GaAlIn3P5 in #8 by PET-OMat-S (machine-learned potential) => atomic volume 24.0 A^3/atom
SiGe in #40 by MACE-MPA-0 (machine-learned potential) => atomic volume 21.7 A^3/atom
CoFeTi2 in #123 by PBEsol => atomic volume 12.5 A^3/atom
AlNiCo2 in #139 by PBE => atomic volume 11.4 A^3/atom
MoHfN2O2 in #12 by r2SCAN => atomic volume 13.8 A^3/atom
Bi3YSe4 in #221 by PBEsol => atomic volume 27.2 A^3/atom
lithium gallium selenide in #8 by PET-OMAD-S (machine-learned potential) => atomic volume 22.9 A^3/atom [measured: LiGaSe2 (Pna21): volume = 22.98 Å³/atom (diffraction)]
Ga3InSb4 in #38 by r2SCAN => atomic volume 30.5 A^3/atom